{"formula": "cubic ruthenium monosilicide", "sg": "F-43m", "xc": "GGA-PBEsol", "volume [Å³ per atom]": 18}
{"formula": "hexagonal GaInY2O6", "sg": "P-6m2", "case": "at 16 gigapascals", "xc": "GGA-PBEsol", "volume [Å³ per atom]": 12}
{"formula": "orthorhombic WTiO5", "sg": "Pmn2_1", "case": "+0.8% biaxial strain parallel to (001)", "xc": "GGA-PBE", "volume [Å³ per atom]": 14}
{"formula": "rhombohedral PdCoFe2", "sg": "R3m", "xc": "EAM (force field)", "volume [Å³ per atom]": 13}
{"formula": "PbSrHfNbO6", "sg": "F-43m", "xc": "GGA-PBEsol", "volume [Å³ per atom]": 13}
{"formula": "trigonal Zn3S2Se", "sg": "P3m1", "case": "-4.5% biaxial strain parallel to (0001)", "xc": "Stillinger-Weber (force field)", "volume [Å³ per atom]": 20}
{"formula": "orthorhombic Ga2In2SeTe3", "sg": "Fmm2", "case": "+1.5% biaxial strain parallel to (100)", "xc": "GGA-PBE", "volume [Å³ per atom]": 31}
{"formula": "chalcopyrite silver aluminum telluride", "case": "+1.5% biaxial strain parallel to (001)", "xc": "SevenNet-l3i5+D3(BJ) (machine-learned potential)", "volume [Å³ per atom]": 30, "observed": "unstrained AgAlTe2 (I-42d): volume 29.31 Å³/atom (diffraction)"}
{"formula": "rhombohedral potassium bismuth sulfide", "sg": "R-3m", "xc": "GGA-PBE", "volume [Å³ per atom]": 28, "observed": "volume 27.18 Å³/atom (293 K, diffraction)"}
{"formula": "orthorhombic NbTiO4", "sg": "Cmmm", "xc": "PET-OMat-S (machine-learned potential)", "volume [Å³ per atom]": 12}
{"formula": "anatase titanium dioxide", "sg": "I4_1/amd", "xc": "GGA-PBE", "volume [Å³ per atom]": 12, "observed": "volume 11.37 Å³/atom (298 K, diffraction)"}
{"formula": "orthorhombic TiZrHf2O8", "sg": "Pmm2", "case": "+2% biaxial strain parallel to (001)", "xc": "GGA-PBE", "volume [Å³ per atom]": 20}
{"formula": "tetragonal Al2TlCAs", "sg": "P4mm", "case": "+3% biaxial strain parallel to (001)", "xc": "PET-OMat-S (machine-learned potential)", "volume [Å³ per atom]": 22}
{"formula": "tetragonal Ru2TaTi", "sg": "P4/mmm", "case": "at 4 gigapascals", "xc": "MACE-MPA-0 (machine-learned potential)", "volume [Å³ per atom]": 15}
{"formula": "rhombohedral PbSnGe2", "sg": "R3m", "xc": "MACE-MPA-0 (machine-learned potential)", "volume [Å³ per atom]": 30}
{"formula": "Hf2Nb2VC5", "sg": "R3m", "xc": "GGA-PBEsol", "volume [Å³ per atom]": 11}
{"formula": "orthorhombic NbTi2N3", "sg": "Immm", "xc": "GGA-PBEsol", "volume [Å³ per atom]": 10}
{"formula": "tetragonal InLiCs2I6", "sg": "P4/mmm", "xc": "GGA-PBEsol", "volume [Å³ per atom]": 41}
{"formula": "rutile tin dioxide", "xc": "LDA", "volume [Å³ per atom]": 12, "observed": "volume 11.92 Å³/atom (diffraction)"}
{"formula": "rhombohedral AlAuBr4", "sg": "R-3m", "xc": "PBE+D3", "volume [Å³ per atom]": 26}
{"formula": "wurtzite aluminum arsenide", "xc": "r2SCAN+D4", "volume [Å³ per atom]": 23, "observed": "AlAs (F-43m): volume 22.67 Å³/atom (diffraction)"}
{"formula": "B2 HgLa", "case": "-1.5% biaxial strain parallel to (001)", "xc": "r2SCAN+D4", "volume [Å³ per atom]": 29, "observed": "unstrained HgLa (Pm-3m): volume 28.85 Å³/atom (diffraction)"}
{"formula": "trigonal Cd3S2Se", "sg": "P3m1", "xc": "GGA-PBE", "volume [Å³ per atom]": 27}
{"formula": "cubic NiCoMnGe", "sg": "F-43m", "xc": "rVV10", "volume [Å³ per atom]": 12}
{"formula": "rhombohedral GeSi3", "sg": "R3m", "case": "+1.5% biaxial strain parallel to (0001)", "xc": "GFN1-xTB (tight binding)", "volume [Å³ per atom]": 23}
{"formula": "orthorhombic Sn3SiO8", "sg": "Immm", "xc": "GGA-PBEsol", "volume [Å³ per atom]": 11}
{"formula": "zinc-blende hafnium carbide", "xc": "SevenNet-l3i5+D3(BJ) (machine-learned potential)", "volume [Å³ per atom]": 16}
{"formula": "rhombohedral Al2YLuO6", "sg": "R32", "xc": "SevenNet-l3i5 (machine-learned potential)", "volume [Å³ per atom]": 10}
{"formula": "cubic niobium carbide", "case": "at 10 gigapascals", "xc": "WC", "volume [Å³ per atom]": 11, "observed": "NbC (Fm-3m) at ambient pressure: volume 11.16 Å³/atom (diffraction)"}
{"formula": "tetragonal PbMgCa2Ge2", "sg": "P-4m2", "xc": "revPBE", "volume [Å³ per atom]": 30}
{"formula": "WMo", "sg": "Cmmm", "xc": "SevenNet-0 (machine-learned potential)", "volume [Å³ per atom]": 16}
{"formula": "orthorhombic SnCu2Tl2S4", "sg": "Ibam", "xc": "GGA-PBEsol", "volume [Å³ per atom]": 22, "observed": "volume 22.58 Å³/atom (175 K, diffraction)"}